DFT results

C2 Si1 Zr1 [No. 156] | PET-OMat-S (machine-learned potential) | volume per atom: 13.5 A^3/atom
manganese selenide MnSe [No. 166] | DFT (PBE) | volume per atom: 19.6 A^3/atom [experiment: MnSe (P63mc): volume = 24.70 Å³/atom (diffraction)]
RePtS2Te2 [Imm2], -2% biaxial strain in the (100) plane | DFT (PBEsol) | volume per atom: 22.3 A^3/atom
TiO2(B) [No. 12], at p = 2 GPa | GFN1-xTB (tight binding) | volume per atom: 10.4 A^3/atom [experiment: TiO2 (P42/mnm) at ambient pressure: volume = 10.39 Å³/atom (diffraction)]
gallium aluminum nitride GaAl3N4 [No. 8], ordered, space group Cm, 46% unlike pairs | DFT (PBEsol) | volume per atom: 10.7 A^3/atom
θ-TaN [No. 187], at p = 12 GPa | DFT-LDA | volume per atom: 10.1 A^3/atom [experiment: TaN (P-6m2) at ambient pressure: volume = 10.78 Å³/atom (diffraction)]
cadmium zinc selenide CdZnSe2 [No. 160], under biaxial strain of +3% in the (0001) plane | PW91 | volume per atom: 27.8 A^3/atom
Ba2TiSnO6 [P4/mmm], +0.8% biaxial strain in the (001) plane | DFT (r2SCAN) | volume per atom: 13.6 A^3/atom
cubic SrSnO3 [Pm-3m] | DFT (r2SCAN) | volume per atom: 13.4 A^3/atom [experiment: SrSnO3 (Pnma): volume = 13.07 Å³/atom (diffraction)]
Co2Pd [P-3m1] | DFT (r2SCAN) | volume per atom: 12.4 A^3/atom
tetragonal HfO2 | PW91 | volume per atom: 11.3 A^3/atom [experiment: HfO2 (P21/c): volume = 11.53 Å³/atom (diffraction)]
intermetallic RhNiCuAl3 [No. 63] | DFT (PBEsol) | volume per atom: 12.9 A^3/atom
Mo5 S4 Se6 [No. 164] | rev-vdW-DF2 | volume per atom: 19.3 A^3/atom
Ca1 Cu1 O1 S1 [No. 47] | PBE+U | volume per atom: 16.6 A^3/atom
F1 H1 La1 [No. 216], at p = 12 GPa | DFT (PBE) | volume per atom: 14.4 A^3/atom
Br1 Cl4 Li5 [No. 71] | DFT (PBEsol) | volume per atom: 16.9 A^3/atom